DFT results

With rev-vdW-DF2, we obtain for niobium molybdenum sulfide (NbMoS4) (space group P-6m2, no. 187) (-1.5% uniaxial strain along [11-20]) an electronic density of states near the Fermi level (within about 0.2 eV) of 0.435 states/eV per atom, an energy relative to the unstrained structure of 2.332 meV atom⁻¹ and a uniaxial stress (tension positive) of -2.748 GPa.

Calculations on rocksalt vanadium(IV) carbide (at 3 GPa) with PET-OMAD-S (machine-learned potential) yield a volume of 8.6 A^3/atom. When VC (Fm-3m) at ambient pressure is measured, the volume is 9.14 Å³/atom (diffraction).

With MACE-MPA-0 (machine-learned potential), we obtain for chromium tungsten nitride (CrWN2) (space group P3m1, no. 156) (P3m1 order with 6% unlike pairs) a volume of 9.2 A^3/atom.

Calculations on an ultrathin sheet of AlTaSe2Te2 (+1.5% uniaxial strain along a shortest lattice vector) with GGA-PBEsol (remark: doubtful) yield an energy relative to the unstrained structure of 1.152 meV atom⁻¹.

With MACE-MPA-0 (machine-learned potential), we obtain for the Zr-Cd compound Zr2Cd (space group I4/mmm, no. 139) (remark: without LO-TO splitting) a highest optical phonon frequency at Γ of 170 cm^-1.

Calculations on Sn3Ta3C4Ge2 (space group P3m1, no. 156) with rev-vdW-DF2 yield a formation energy per atom of 0.49 eV/atom.

Calculations on the Sr-V-Bi compound SrVBi2 (space group I4/mmm, no. 139) with GGA-PBEsol yield a bulk modulus B of 40 GPa.

With RPBE, we obtain for sodium lithium barium nitride (NaLiBa6N2) (space group P-6m2, no. 187) a softest optical mode frequency at q = 0 (negative if unstable) of 21.23 cm^-1.

With GGA-PBEsol, we obtain for HgZn5SeTe5 (space group P3m1, no. 156) a softest optical mode frequency at q = 0 (negative if unstable) of 10.72 cm^-1.

With PBE0@PBE, we obtain for monoclinic zirconium(IV) oxide (space group P21/c, no. 14) (+0.8% biaxial strain in the (010) plane) a calculated direct band gap of 6.399 eV. As measured, unstrained ZrO2 (monoclinic, P21/c) has a smallest direct gap of 5.3 eV (electron energy loss spectroscopy).

With r2SCAN meta-GGA, we obtain for ordered Ga0.5Al0.5N (space group Pmn21, no. 31) an electron effective mass m* of 0.25 m0.

With GGA-PBE, we obtain for indium gallium phosphide (InGa2P3) (space group P3m1, no. 156) a G_VRH of 42.05 GPa, a Hill-averaged Young's modulus of 104.8 GPa, an elastic tensor component C11 of 129.7 GPa, an elastic tensor component C12 of 39.73 GPa and an elastic tensor component C13 of 33.85 GPa.

Calculations on lithium manganese chloride (Li6MnCl8) (space group Fm-3m, no. 225) with MACE-MPA-0 (machine-learned potential) yield a bulk modulus B of 34 GPa.

With PBE+D3, we obtain for vacancy-ordered double perovskite dicesium tin hexaiodide (+0.5% biaxial strain in the (110) plane) a volume of 47.7 A^3/atom. As measured, unstrained Cs2SnI6 (Fm-3m) has a volume of 43.67 Å³/atom (293 K, diffraction).

Calculations on HgCd3S2Se2 (space group P3m1, no. 156) (+1% biaxial strain in the (0001) plane) with HSE06 hybrid DFT yield a calculated E_g of 0.88 eV.

Calculations on ZnAl2Se4 (space group I-4) (-2% uniaxial strain along [001]) with GGA-PBE yield a volume of 24.7 A^3/atom. In the lab, unstrained ZnAl2Se4 (I-4) shows a volume of 23.58 Å³/atom (diffraction).